1. Sr<sub>8</sub>P<sub>5</sub>I (I-4): HSE06 calculated E<sub>g</sub> (direct) 2.39 eV
2. Ca<sub>4</sub>Sb<sub>2</sub>Te (I-42d): HSE06 calculated E<sub>g</sub> (direct) 2.10 eV, bandgap calculated with spin–orbit coupling (SOC) 1.68 eV, mass per unit volume 4.13 g/cc, ΔE vs. competing phases -16 meV per atom
3. Mn<sub>2</sub>TeO<sub>6</sub> (P4<sub>2</sub>/mnm): HSE06 calculated E<sub>g</sub> (direct) 2.36 eV
4. Na<sub>2</sub>PdC<sub>2</sub> (P-3m1): HSE06 calculated E<sub>g</sub> (direct) 1.77 eV, mass per unit volume 3.22 g/cc [experimental value: smallest direct gap 2.09 eV (powder, diffuse reflectance)]
5. CaCd<sub>4</sub>Te<sub>5</sub> (I-4m2): HSE06 calculated E<sub>g</sub> (direct) 1.87 eV
6. MgCd<sub>4</sub>Te<sub>5</sub> (I-4): HSE06 calculated E<sub>g</sub> (direct) 1.92 eV
7. NaSrDyWO<sub>6</sub> (F-43m): HSE06 (remark: 4f levels left out) calculated E<sub>g</sub> (direct) 3.98 eV
8. InB<sub>3</sub>O<sub>6</sub> (Pca2<sub>1</sub>): HSE06 calculated E<sub>g</sub> (direct) 4.27 eV, bandgap calculated with spin–orbit coupling (SOC) 3.93 eV
9. MgCd<sub>2</sub>Se<sub>3</sub> (Imm2): HSE06 calculated E<sub>g</sub> (direct) 2.11 eV, mass per unit volume 4.80 g/cc, ΔE vs. competing phases 3 meV per atom
10. AgCuHgGeTe<sub>4</sub> (I-4): r²SCANh calculated E<sub>g</sub> (direct) 0.27 eV, mass per unit volume 6.56 g/cc, ΔE vs. competing phases 4 meV per atom
11. calcium manganate (Pnma): HSE06 calculated E<sub>g</sub> (direct) 2.59 eV [experimental value: band gap 1.55 eV (onset of optical conductivity)]
12. Bi<sub>4</sub>Te<sub>5</sub>S (Cm): HSE06 calculated E<sub>g</sub> (direct) 0.91 eV